crystal	space group	system	functional	remark	result	experiment
monoclinic Ge2Si5	Cm	neutral germanium vacancy defect (site 1 of 4), calculated in a cell of 42 atoms	vdW-DF-cx	-	calculated ε(lowest unoccupied) − ε(highest occupied) 0.000 eV	-
monoclinic Mg2Cd2STe3	C2	-	r²SCAN	-	lattice parameter a 12.65 Å; b-axis length 12.64 Å; lattice constant c 14.12 Å	-
YNbN2	Pnma	(100) surface, 14.0 Å film	r2SCAN+SOC	-	surface energy per unit area 2.65 J/m²	-
hexagonal Co (cobalt)	P6/mmm	-	PBEsol+SOC	-	DOS within ~0.2 eV of E_F 0.741 states/eV per atom; largest local spin magnetic moment μ_spin 1.642 μB; maximum absolute local orbital moment 0.057 μB	Co (P63/mmc): ordered moment = 1.71 μB (powder, for Co)
rhombohedral Zr2GaC	R-3m	-	GGA-PBEsol	-	DOS within ~0.2 eV of E_F 0.353 states/eV per atom; avg. Fermi velocity v_F 4.941 10⁵ m/s	-
CdHg2Zn2Te5	P1	Al substituting for Zn (site 2 of 2), 1 in 6	SevenNet-l3i5 (machine-learned potential)	doubtful	energy of substitution 0.12 eV	-
rhombohedral Nb6C3N	R3	neutral niobium vacancy defect (site 1 of 2), supercell size: 40 atoms, reference: pure elements	HSE	doubtful: it includes the strain energy of another functional's geometry	E_form 4.83 eV	-
tetragonal SnAs (tin arsenide)	I4mm	neutral antisite arsenic on the tin sublattice, calculated in a cell of 32 atoms	GGA-PBEsol	-	DOS within ~0.4 eV of E_F 0.328 states/eV per atom	-